Simulation summary

When substitutional cobalt on the zinc site in chalcopyrite zinc tin phosphide (I4̄2d, #122) (25% Co-doped) is calculated with r2SCAN meta-GGA, the theoretical widest DOS gap near the Fermi level EF is 0.248 eV and the theoretical E_LUMO − E_HOMO is 0.248 eV. As measured, undoped ZnSnP2 (I-42d) has a band gap of 1.62 eV. When the (1 0 0) surface plane of Ni₂Co₇Ir (C2/m, #12) (18.7-Å-thick slab) is calculated with DFT-LDA (remark: doubtful: it includes the strain energy of another functional's geometry), the γ_surf is 3.56 J/m². When RbFr₅H₂Cl₄ (Cm, #8) (middle pair) is calculated with DFT (PBEsol) (remark: doubtful: the reference from which the result counts may be unsound), the pair binding energy (negative = bound) is -0.068 eV. We ran MACE-MPA-0 (machine-learned potential) on substitutional tantalum on the calcium site in YCa₆Se₈ (I4/mmm, #139) (on 1 of 12 sublattice sites) and found that its substitution energy is 3.20 eV. We ran DFT-LDA on the (1 1 1) surface plane of L12 zirconium trialuminide (7.1-Å-thick slab) and found that its E_vac − EF is 4.65 eV. Experiment gives ZrAl3 (phase not stated) a work function of 3.31 eV (1400 K, approximate). When SnCaGe₃O₉ (C2, #5) is calculated with MACE-MPA-0 (machine-learned potential), the formation enthalpy is -2.05 eV/atom. When the (100) surface of ZrMnPt2 (I-4m2) (7.8 Å film) is calculated with HSE06 hybrid DFT, the E_vac − EF is 4.22 eV. When CaBi2O4 (C2/m) is calculated with r2SCAN meta-GGA, the formation enthalpy is -1.88 eV/atom. We ran DFT (PBEsol) on Cr9Li2Si16 (P1) (far pair) (remark: doubtful: the moment doesn't fit the electron count, so bands are partly filled on this k-mesh) and found that its total spin magnetic moment of the cell is 2.721 μB and its highest spin magnetic moment among all atomic sites is 0.385 μB. When the (0 1 0) surface plane of Al₂GaSb₃ (Cc, #9) (6.5-Å-thick slab) is calculated with DFT-LDA (remark: doubtful: it includes the strain energy of another functional's geometry), the γ_surf is 0.70 J/m². When AlSc₇N₈ (R3̄m, #166) is calculated with SevenNet-0+D3(BJ) (machine-learned potential), the formation enthalpy is -2.01 eV/atom. When neutral antisite copper on the nickel sublattice in NiCoCuS₄ (Imma, #74) (supercell size: 28 atoms, reference: pure elements) is calculated with OFR2 (remark: doubtful: it includes the strain energy of another functional's geometry), the defect formation enthalpy ΔHf is 1.24 eV. We ran SOGGA11 on Zn₂Ag₃Mg₃ (P1̄, #2) and found that its near-Fermi-level density of states (DOS, window half-width ≈ 0.4 eV) is 0.264 states/eV per atom. When Cl substituting for F in RbBaRhF6 (F-43m) (4.17% Cl) is calculated with HSE06 hybrid DFT, the cell parameter a is 8.455 Å, the average distance from the dopant atom to the nearest neighboring atom is 2.276 Å and the relative variation of the volume per atom is 4.004 %. We ran r2SCAN meta-GGA on the (1 1 0) surface plane of PdW₄Ta₅ (P4/mmm, #123) (9.1-Å-thick slab) and found that its E_vac − EF is 4.75 eV. We ran DFT (PBEsol) on Ga₄CoBa (Pmma, #51) and found that its near-Fermi-level density of states (DOS, window half-width ≈ 0.4 eV) is 0.463 states/eV per atom. When a film, in (001) orientation, of Sn₂Ag₂Ba₃ (ca. 8 Å thick, in the ordered crystal's own setting) is calculated with r2SCAN meta-GGA, the E_vac − EF is 2.58 eV. When the (1 0 1) surface plane of Fe₂SrP₂ (I4/mmm, #139) (3.6-Å-thick slab) is calculated with DFT (PBEsol), the γ_surf is 1.63 J/m². We ran HSE06 hybrid DFT on the (11-20) surface of Ba2AuN (R-3m) (6.0 Å film) and found that its E_vac − E_VBM is 3.17 eV. When Ni₃NbTi₄Ge₄ (Pm, #6) is calculated with AM05, the near-Fermi-level density of states (DOS, window half-width ≈ 0.4 eV) is 0.721 states/eV per atom. When the (1 0 0) surface plane of WTi₂B₂ (P4/mbm, #127) (9.0-Å-thick slab) is calculated with DFT (PBEsol), the γ_surf is 3.70 J/m². We ran HSE06 hybrid DFT on the (1 0 0) surface plane of Cs₂AgBiCl₆ (cesium silver bismuth chloride) (I4/m, #87) (11.3-Å-thick slab) and found that its E_vac − E_VBM is 6.39 eV. Experimentally, Cs2AgBiCl6 (Fm-3m) has an ionisation energy of 6 eV (film, UPS). When the (110) surface of LaAgInGa (F-43m) (5.0 Å film) is calculated with HSE12+SOC, the E_vac − E_VBM is 3.52 eV. We ran r²SCAN+SOC on the (1 0 0) surface plane of Zn₂AgPd₈ (C2/m, #12) (19.6-Å-thick slab) and found that its E_vac − EF is 4.71 eV.